[r2SCAN] Zr3O, (11-20) film, about 11 Å thick: electronic DOS in a window of about ±0.2 eV centered on the Fermi energy = 0.750 states/eV per atom
[MACE-MPA-0 (machine-learned potential)] tetragonal Fe2NiPd [I4/mmm]: average volume per atom = 12.7 Å³/atom
[r2SCAN] In3Al4P2As5 [Cm]: electron effective mass m* = 0.11 mₑ
[PBEsol+DMFT] orthorhombic manganese monoboride [Cmcm]: largest persistent d-electron local moment in the paramagnet = 1.262 μ_B, max. instantaneous d moment = 2.245 μ_B
[MGGAC] monoclinic ordered Hf0.25Zr0.75N [C2/m]: electronic DOS in a window of about ±0.4 eV centered on the Fermi energy = 0.310 states/eV per atom
[r²SCAN+D3(BJ)-ATM] tetragonal BaCuGa3(100) surface [I4mm], 6.6 Å film: theoretical Eg = 0.00 eV
[HSE06] K2LiGaAs2 [Cmce], (110) surface, 9.6 Å film: average nearest-neighbor distance = 2.740 Å, height difference between the highest and lowest nuclei in the film = 8.248 Å, minimum interatomic distance = 2.328 Å
[HSE06] Au2Cu2Sn [I4mm], neutral Cu vacancy (9-fold site), 25-atom cell: electronic DOS in a window of about ±0.4 eV centered on the Fermi energy = 0.247 states/eV per atom
[LDA] triclinic C2MnN2S2 [P-1]: maximum local spin moment = 4.330 μ_B [measured: C2MnN2S2 (C2/m): ordered moment 4.02 μB (for Mn, 1.5 K, neutron powder diffraction)]
[HSE06] tetragonal iridium oxide(101) surface [P42/mnm], 12.9 Å film: theoretical Eg = 0.00 eV [measured: bulk IrO2 (rutile, P42/mnm): band gap 0 eV (metallic, no gap)]
[SevenNet-l3i5+D3(BJ) (machine-learned potential)] Ga3AlTeSe3 [P3m1], Br substituting for Te (next to 3 Al), 1 in 6: substitutional energy = -0.70 eV
[r2SCAN] PbSnSSe [R-3m], (10-10) surface, 3.6 Å film: specific surface energy = 0.39 J m⁻²
[r2SCAN] tetragonal ordered LaGa0.5Al3.5 [P-4m2], neutral La vacancy, 30-atom cell, from the pure elements: defect formation enthalpy ΔHf = 3.19 eV
[r²SCAN+D3(BJ)-ATM] La6InSn2 [P-62m]: theoretical Eg = 0.00 eV
[HSE06+D3(BJ)] monoclinic Sb3SnTe6 [Cm]: electronic DOS in a window of about ±0.2 eV centered on the Fermi energy = 0.280 states/eV per atom
[r²SCAN+SOC] tetragonal aluminum [I4/mmm] (remark: doubtful): electronic DOS in a window of about ±0.4 eV centered on the Fermi energy = 0.345 states/eV per atom
[r2SCAN] tetragonal As3Sc2Ti(110) surface [I4/mmm], 10.6 Å film: average nearest-neighbor distance = 2.609 Å, height difference between the highest and lowest nuclei in the film = 8.408 Å, minimum interatomic distance = 2.452 Å
[r2SCAN] rhombohedral AgIr3Sc4 [R-3m], neutral Sc vacancy (next to 3 Ag, 5 Ir and 6 Sc), 32-atom cell: electronic DOS in a window of about ±0.4 eV centered on the Fermi energy = 0.462 states/eV per atom
[LDA] AgAlS2 [P3m1], Bi substituting for Al, 1 in 9 (remark: doubtful: it includes the strain energy of another functional's geometry): substitutional energy = 2.59 eV
[PET-MAD-S 1.6 (machine-learned potential)] monoclinic Pb6S2SeTe3 [C2]: largest normal-mode wavenumber at the simulation cell's Brillouin-zone center = 165.1 cm^-1
[r2SCAN] Au13Cu3 [Amm2], neutral Cu vacancy (next to 10 Au and 2 Cu), 32-atom cell, Cu-rich: defect formation enthalpy ΔHf = 0.49 eV
[HSE03] monoclinic BaPt2Sb2(110) surface [C2/m], 19.1 Å film: WF = 3.84 eV
[HISS] scheelite-type lutetium orthovanadate(101) surface, 4.5 Å film: theoretical Eg = 5.93 eV [measured: bulk LuVO4 (I41/amd): band gap 3.87 eV (luminescence excitation spectra)]
[HSE06] LiScIrSb [F-43m]: unit-cell edge length a = 6.392 Å